DFT results

PW91 run on C1 Ge1 Sn6 in Pm finished: density of states N(E) averaged over approximately EF ± 0.2 eV = 0.241 states/eV per atom
optB88-vdW run on Co1 Ni3 Si4 in R3 finished: density of states N(E) averaged over approximately EF ± 0.2 eV = 0.278 states/eV per atom
PBEsol run on AuZnAl in F-43m finished: density of states N(E) averaged over approximately EF ± 0.2 eV = 0.338 states/eV per atom, Fermi velocity averaged over the Fermi surface = 12.02 10⁵ m/s, polycrystalline shear modulus in the Voigt-Reuss-Hill approximation = 17.15 GPa, Young's modulus (Voigt–Reuss–Hill average) = 48.83 GPa, elastic stiffness coefficient c11 = 121.7 GPa, elastic stiffness coefficient c12 = 99.13 GPa
PBE run on L12 TaIr3 in Pm-3m finished: density of states N(E) averaged over approximately EF ± 0.2 eV = 0.368 states/eV per atom, Fermi velocity averaged over the Fermi surface = 6.018 10⁵ m/s
PBE run on Ge4 Ni3 Pt1 in Cmmm, at 6 GPa finished: density of states N(E) averaged over approximately EF ± 0.2 eV = 0.456 states/eV per atom
r²SCAN run on Ga1 Si1 Zn2 in Fm-3m, at 8 GPa (remark: doubtful: the k-mesh, or the interpolation on it, may be too coarse) finished: density of states N(E) averaged over approximately EF ± 0.2 eV = 0.404 states/eV per atom, Fermi velocity averaged over the Fermi surface = 11.78 10⁵ m/s
PBE run on Co1 Ni1 Ru1 Si6 in P3m1 finished: density of states N(E) averaged over approximately EF ± 0.2 eV = 0.368 states/eV per atom
PBEsol run on ordered W0.375Mo0.625 in Cmm2, +1.2% uniaxial strain along [100] finished: density of states N(E) averaged over approximately EF ± 0.2 eV = 0.595 states/eV per atom, E_strained − E_unstrained = 2.428 meV atom⁻¹, uniaxial stress (tension positive) = 4.448 GPa
PBEsol run on B1 Co1 in Pnma, -2.25% biaxial strain in the (001) plane, other dimensions held (remark: doubtful) finished: density of states N(E) averaged over approximately EF ± 0.2 eV = 0.136 states/eV per atom
RPBE run on C1 Nb2 Si1 in R-3m, at 5 GPa finished: density of states N(E) averaged over approximately EF ± 0.2 eV = 0.667 states/eV per atom, Fermi velocity averaged over the Fermi surface = 4.730 10⁵ m/s
revPBE+D3(BJ) run on Ba1 Ca3 O1 in Pm-3m finished: density of states N(E) averaged over approximately EF ± 0.2 eV = 0.625 states/eV per atom, polycrystalline shear modulus in the Voigt-Reuss-Hill approximation = 7.60 GPa, Young's modulus (Voigt–Reuss–Hill average) = 20.77 GPa, elastic stiffness coefficient c11 = 26.84 GPa, elastic stiffness coefficient c12 = 25.39 GPa, elastic stiffness coefficient c44 = 21.99 GPa
LAK run on As1 Br1 W1 in P-6m2, at 3 GPa finished: density of states N(E) averaged over approximately EF ± 0.2 eV = 0.641 states/eV per atom
PBEsol run on Nb2TaRe in P2/m finished: density of states N(E) averaged over approximately EF ± 0.2 eV = 0.674 states/eV per atom, Fermi velocity averaged over the Fermi surface = 5.798 10⁵ m/s
PBEsol run on Au1 Cd1 Li1 Sn1 in F-43m finished: density of states N(E) averaged over approximately EF ± 0.2 eV = 0.251 states/eV per atom, Fermi velocity averaged over the Fermi surface = 10.19 10⁵ m/s, polycrystalline shear modulus in the Voigt-Reuss-Hill approximation = 10.70 GPa, Young's modulus (Voigt–Reuss–Hill average) = 30.60 GPa, elastic stiffness coefficient c11 = 74.66 GPa, elastic stiffness coefficient c12 = 72.37 GPa
LDA run on Cu1 Ga1 Se2 in Pmn2_1, -1% biaxial strain in the (100) plane finished: density of states N(E) averaged over approximately EF ± 0.2 eV = 0.047 states/eV per atom, E_strained − E_unstrained = 1.672 meV atom⁻¹, average in-plane normal stress (+ tensile, − compressive) = -1.246 GPa
rSCAN run on fcc Ir in Fm-3m finished: density of states N(E) averaged over approximately EF ± 0.2 eV = 0.891 states/eV per atom, Fermi velocity averaged over the Fermi surface = 8.136 10⁵ m/s, polycrystalline shear modulus in the Voigt-Reuss-Hill approximation = 235.0 GPa, Young's modulus (Voigt–Reuss–Hill average) = 583.5 GPa, elastic stiffness coefficient c11 = 626.2 GPa, elastic stiffness coefficient c12 = 251.2 GPa; vs expt.: shear modulus 209 GPa (fcc), Young's modulus 524 GPa (fcc), C11 599.47 GPa (single crystal, 298 K), C12 249 GPa (fcc)
LDA run on beta-Co finished: density of states N(E) averaged over approximately EF ± 0.2 eV = 1.300 states/eV per atom, Fermi velocity averaged over the Fermi surface = 3.383 10⁵ m/s, spin polarization near the Fermi level = -49.57 %, polycrystalline shear modulus in the Voigt-Reuss-Hill approximation = 128.3 GPa, Young's modulus (Voigt–Reuss–Hill average) = 333.2 GPa, elastic stiffness coefficient c11 = 375.3 GPa; vs expt.: Young's modulus 199.7 GPa (β (fcc), 298 K), C11 225 GPa (298 K); Co (P63/mmc): shear modulus 78 GPa
PW91 run on ordered Mg0.2Hg0.4Zn0.4O in C2/m finished: density of states N(E) averaged over approximately EF ± 0.2 eV = 0.104 states/eV per atom
r²SCAN run on GaZn in P4/mmm finished: density of states N(E) averaged over approximately EF ± 0.2 eV = 0.321 states/eV per atom
PBE run on WMoC2 in P63/mmc, -0.75% biaxial strain in the (0001) plane finished: density of states N(E) averaged over approximately EF ± 0.2 eV = 0.273 states/eV per atom
r²SCAN+rVV10 run on Mn1 Ta1 Zr1 in Imma finished: density of states N(E) averaged over approximately EF ± 0.2 eV = 0.710 states/eV per atom
PBE run on Mo1 P4 Ta2 V1 in Pm, -2% uniaxial strain along [010] finished: density of states N(E) averaged over approximately EF ± 0.2 eV = 0.394 states/eV per atom, E_strained − E_unstrained = 3.982 meV atom⁻¹, uniaxial stress (tension positive) = -4.126 GPa
PBE run on Si2CSn in Pmm2, at 6 GPa finished: density of states N(E) averaged over approximately EF ± 0.2 eV = 0.246 states/eV per atom, Fermi velocity averaged over the Fermi surface = 8.565 10⁵ m/s
PBEsol run on ordered Ta0.25Nb0.75C in Imm2, on the lattice of TaNb3N4 finished: density of states N(E) averaged over approximately EF ± 0.2 eV = 0.718 states/eV per atom